Task: estimate the GAM result for ZnP2 (Pna21).
Answer: theoretical widest band gap in the vicinity of the Fermi level 1.762 eV and theoretical gap between the highest occupied and lowest unoccupied levels 1.762 eV
Experiment gives ZnP2 (black modification (type 2)) a band gap of 1.6 eV (single crystal, 2 K, from C exciton series, E parallel to c).

Task: estimate the HSE06 hybrid DFT result for Ag$_{2}$HgSnS$_{2}$Se$_{2}$ (Fmm2).
Answer: theoretical widest band gap in the vicinity of the Fermi level 0.629 eV and theoretical gap between the highest occupied and lowest unoccupied levels 0.629 eV

Task: estimate the r2SCAN meta-GGA result for calcium-site strontium (8-fold site) in Ca$_{4}$IrO$_{6}$ (R$\bar{3}$c) (substituted fraction x = 1/16).
Answer: theoretical widest band gap in the vicinity of the Fermi level 2.587 eV and theoretical gap between the highest occupied and lowest unoccupied levels 0.000 eV

Task: estimate the DSH result for ScGaO$_{3}$ (R3).
Answer: theoretical widest band gap in the vicinity of the Fermi level 7.095 eV and theoretical gap between the highest occupied and lowest unoccupied levels 7.095 eV

Task: estimate the HISS+SOC result for KAuS$_{3}$ (C2/c).
Answer: theoretical widest band gap in the vicinity of the Fermi level 3.161 eV and theoretical gap between the highest occupied and lowest unoccupied levels 3.161 eV

Task: estimate the r2SCAN meta-GGA result for Li$_{2}$H$_{2}$Zn$_{2}$C$_{2}$SeO$_{7}$ (Cm) (dopants far apart).
Answer: theoretical widest band gap in the vicinity of the Fermi level 3.441 eV and theoretical gap between the highest occupied and lowest unoccupied levels 3.441 eV

Task: estimate the HSE06 hybrid DFT result for copper-site selenium in roquesite (CuInS$_{2}$) (substituted fraction x = 1/8).
Answer: theoretical widest band gap in the vicinity of the Fermi level 1.287 eV and theoretical gap between the highest occupied and lowest unoccupied levels 0.000 eV
In experiments on undoped CuInS2 (tetragonal, I-42d), the band gap is 1.5 eV (direct).

Task: estimate the r2SCAN meta-GGA result for titanium-site iron (site 2 of 2) in HfTi$_{2}$SiO$_{8}$ (Cmm2) (substituted fraction x = 1/4).
Answer: theoretical widest band gap in the vicinity of the Fermi level 0.547 eV and theoretical gap between the highest occupied and lowest unoccupied levels 0.521 eV

Q: What does DD-r2SCANH give for Ga$_{2}$Al$_{3}$P$_{5}$ (Cm)?
A: The theoretical widest band gap in the vicinity of the Fermi level is 2.343 eV and the theoretical gap between the highest occupied and lowest unoccupied levels is 2.343 eV.

Q: What does r2SCAN meta-GGA give for Mg substituting for Al (6-fold site) in θ-Al2O3 (C2/m) (1 in 12)?
A: The theoretical widest band gap in the vicinity of the Fermi level is 5.435 eV and the theoretical gap between the highest occupied and lowest unoccupied levels is 0.000 eV.
In the lab, undoped Al2O3 (θ, C2/m) shows a band gap of 7.4 eV.

Q: What does B1WC give for BaAgBiSe$_{3}$ (P2$_{1}$/m)?
A: The theoretical widest band gap in the vicinity of the Fermi level is 1.617 eV and the theoretical gap between the highest occupied and lowest unoccupied levels is 1.617 eV.

Task: estimate the vdW-DF-cx result for a neutral missing zinc atom (site 1 of 3) in MgZnO$_{2}$ (Pmm2) (calculated in a cell of 32 atoms).
Answer: theoretical widest band gap in the vicinity of the Fermi level 1.849 eV and theoretical gap between the highest occupied and lowest unoccupied levels 0.000 eV
Experiment gives MgZnO2 (alloy, P63mc) a band gap of 4.5 eV (film).